First-principles data

Os3NiSb3As5 (Pm)
functional: GGA-PBE
volume: 19 Å³ per atom

β-GaSe (P63/mmc), +3.38% shear strain between [1-100] and [0001]
functional: HSE06@PBE
theoretical smallest direct gap: 1.588 eV
lab value: unstrained GaSe (P63/mmc): smallest direct gap = 1.97 eV (powder, diffuse reflectance)

CoGe2 (Cmce), -0.5% uniaxial strain along [010]
functional: GGA-PBEsol
volume: 14 Å³ per atom

MnBiS2Cl (C2/m)
functional: SevenNet-0 (machine-learned potential)
lowest optical phonon at the zone centre (negative if imaginary): 32.98 cm⁻¹